Calculated properties

## Ti₄NbRu₅ (101) surface (#83), 8.4 Å slab
DFT-LDA results
electron work function: 3.60 eV

## ordered Hf₀.₅Ti₀.₅C (010) surface (#59), 4.5 Å slab
DFT (PBE) results
electron work function: 3.41 eV

## TaNiAl2 (I-4m2), (100) surface, 7.6 Å film
DFT (PBE) results
electron work function: 4.12 eV

## zinc-blende GaBi (110) surface, 11.2 Å slab
DFT (PBEsol) results
electron work function: 4.06 eV

## TaGe₂Sb (112̄0) surface (#160), 5.5 Å slab
DFT (PBE) results
electron work function: 4.35 eV

## CoPd₂Ni (110) surface (#47), 6.4 Å slab
DFT-LDA results
remark: doubtful: the cells may differ in a second way, such as a distortion that only some of them made, so their differences needn't come from the stated change
electron work function: 5.38 eV

## NbWTe₃S, 2D sheet
DFT-LDA results
electron work function: 5.25 eV

## LaGeSi (I-4m2), (100) surface, 6.4 Å film
DFT (PBE) results
electron work function: 3.49 eV

## TaS₂ (#166), 2D sheet, 1L
RPBE results
electron work function: 4.93 eV
lab value: TaS2 (P63/mmc): work function = 5.6 eV

## CoFe (010) surface (#11), 4.0 Å slab
DFT (PBE) results
electron work function: 4.75 eV

## Mn₂SbPSe₆, 2D sheet
HSEsol results
remark: doubtful
electron work function: 5.72 eV

## CoNi2, (0001) film, about 12 Å thick ({111} on the underlying cubic axes), with Cu for the outermost Ni
optB88-vdW results
electron work function: 5.18 eV

## Ni2Cu3 (C2/m), (100) surface, 7.2 Å film
DFT (PBEsol) results
electron work function: 4.89 eV

## WC-type MoP (112̄0) surface, 4.8 Å slab
optB88-vdW results
electron work function: 4.95 eV

## rock-salt ZrN (110) surface (#225), 8.1 Å slab
DFT (PBEsol) results
electron work function: 2.94 eV
lab value: ZrN (Fm-3m): work function = 3.9 eV

## Zn₂C (001) surface (#136), 8.2 Å slab
r²SCAN+D4 results
electron work function: 4.56 eV